## Ba5Bi2OSe (P4/mmm)
r2SCAN+D4 results
median energy of optical excitations: 3.669 eV

## Cs2ReF6 (P-3m1), -0.75% biaxial strain in the (0001) plane
HSE06 hybrid DFT results
magnetization M: 0.33 μB/atom

## VSi (Fm-3m, no. 225)
RPA@r2SCAN results
formation energy from the elements: 0.08 eV atom⁻¹

## Hf3SSe3Te2 (Cm, no. 8), -0.8% (100) biaxial strain
r2SCAN+D3(BJ) results
remark: doubtful: the gap is so narrow that the bands may be crossed or inverted
computed minimum direct band gap: 0.304 eV

## Cd4HgZnTe6 (P3m1)
B3LYP results
remark: doubtful: differences from other cells or methods may come from unequal k-meshes, smearings or other settings
computed band gap: 1.51 eV

## K4AuI2Cl (Cmmm, no. 65)
DFT (PBEsol) results
computed band gap: 3.06 eV

## Ge3Pb6C (R3m)
PET-OMAD-S (machine-learned potential) results
elastic stiffness coefficient c44: 7.49 GPa
Poisson's ratio (Voigt–Reuss–Hill average): 0.397
isotropic aggregate V_P: 2.526 km/s
shear sound speed (polycrystalline): 1.042 km/s
elastic Debye temperature θ_D: 112.2 K

## Li2SrCrO4 (I-42m, no. 121)
OFR2 results
magnetization M: 0.25 μB/atom

## high-pressure clinoenstatite (magnesium metasilicate) (C2/c, no. 15), (100) in-plane biaxial strain of +2%, no out-of-plane cell relaxation
r2SCAN meta-GGA results
computed band gap: 5.29 eV
experiment: unstrained MgSiO3 (enstatite, Pbca): band gap 8.8 eV (300 K, normal-incidence specular reflectance)

## CoPtSe4 (P1, no. 1)
rVV10 results
volume: 20.2 Å³ per atom

## Bi4STe5 (Cm, no. 8), [010]–[001] shear strain: +2.25%
r2SCAN+D3(BJ) results
average nearest-neighbour interatomic distance: 2.983 Å
shortest bond length from Te to its first coordination sphere: 3.035 Å
longest Te bond length in the first coordination shell: 3.317 Å

## Ba2Ca2Cu4BiSb3 (Cm)
DFT (PBEsol) results
DOS near E_F (about ±0.4 eV): 0.177 states/eV per atom

## TiCoGe (P-62m)
DFT (PBEsol) results
length of lattice vector a: 6.087 Å
cell length c: 3.720 Å
calculated density: 7.487 g/cc
average nearest-neighbour interatomic distance: 2.438 Å
shortest bond length from Co to its first coordination sphere: 2.359 Å
longest Co bond length in the first coordination shell: 2.945 Å
experiment: a = 6.222, c = 3.727 Å (Fe2P type, hexagonal, X-ray diffraction)

## LaYAl2O6 (Imm2, no. 44), at a pressure of 9 GPa
HSE06@PBE results
computed band gap: 5.98 eV

## Cu4Zr2Te5S (Cm, no. 8)
rev-vdW-DF2 results
remark: doubtful: it includes the strain energy of another functional's geometry
formation energy from the elements: -0.58 eV atom⁻¹

## LuFeNO (P4/mmm)
r2SCAN meta-GGA results
length of lattice vector a: 3.310 Å
cell length c: 4.315 Å
calculated density: 9.164 g/cc
average nearest-neighbour interatomic distance: 2.158 Å

## BiPOS2 (P4/nmm, no. 129)
rev-vdW-DF2 results
min. optical phonon freq. at Γ (imag. as negative): -350.2 cm^-1

## YAu2Al2 (I4/mmm, no. 139)
DFT (PBEsol) results
remark: without LO-TO splitting
highest phonon wavenumber at q = 0 (without LO–TO splitting): 321 cm^-1

## La2Pt3Ag3 (Amm2, no. 38)
optB88-vdW results
volume: 21.4 Å³ per atom

## U2Cu4As5 (I4/mmm, no. 139)
r2SCAN meta-GGA results
formation energy from the elements: -0.51 eV atom⁻¹

## BaRuO4 (I41/a, no. 88)
SevenNet-0 (machine-learned potential) results
remark: not the ground state; without LO-TO splitting
highest phonon wavenumber at q = 0 (without LO–TO splitting): 782 cm^-1

## TiRh5 (Cmmm, no. 65)
r2SCAN meta-GGA results
length of lattice vector a: 3.806 Å
unit cell dimension b: 11.52 Å
cell length c: 3.821 Å
calculated density: 11.15 g/cc
average nearest-neighbour interatomic distance: 2.685 Å

## Ge7S3SeTe3 (R3m)
SevenNet-0 (machine-learned potential) results
volume: 25.3 Å³ per atom

## ZrNbCN (Pmma, no. 51)
AM05 results
reflectance (589 nm): 36.74 %
index of refraction at 589 nm: 2.463
extinction coefficient k at 589 nm: 1.892
index of refraction at 193 nm: 2.126
extinction coefficient k at 193 nm: 2.263

## Cs2RbNbOF5 (I4mm, no. 107), +1% (100) biaxial strain
DFT-LDA results
computed band gap: 0.00 eV

## NbCr2InB4 (Pmmm, no. 47)
vdW-DF2 results
DOS near E_F (about ±0.2 eV): 0.510 states/eV per atom

## CsLiZnTe2 (I-4m2, no. 119)
WC results
min. optical phonon freq. at Γ (imag. as negative): 55.24 cm^-1

## FeIr3 (Pm-3m), +0.75% uniaxial strain along [110]
DFT (PBEsol) results
calculated density: 19.54 g/cc
average nearest-neighbour interatomic distance: 2.664 Å
shortest bond length from Ir to its first coordination sphere: 2.664 Å
longest Ir bond length in the first coordination shell: 2.685 Å
strain averaged over the two transverse directions: -0.172 %
experiment: unstrained FeIr3 (chengdeite, Pm-3m): density 19.3 g/cm³ (X-ray density)

## SrAuAs (P-6m2, no. 187), (0001) in-plane biaxial strain of +2.4%, no out-of-plane cell relaxation
LDA (VWN) results
DOS near E_F (about ±0.2 eV): 0.206 states/eV per atom
mean carrier speed at the Fermi energy: 3.660 10⁵ m/s

## thortveitite-type Mn2P2O7 (C2/m)
PET-OMat-S (machine-learned potential) results
volume: 11.9 Å³ per atom
experiment: volume 11.45 Å³/atom (diffraction)

## Pt2NiAl3 (I-42d, no. 122)
DFT (PBEsol) results
volume: 16.4 Å³ per atom

## Cd6TiO8 (Fm-3m, no. 225)
r2SCAN meta-GGA results
electron effective mass: 0.22 m_e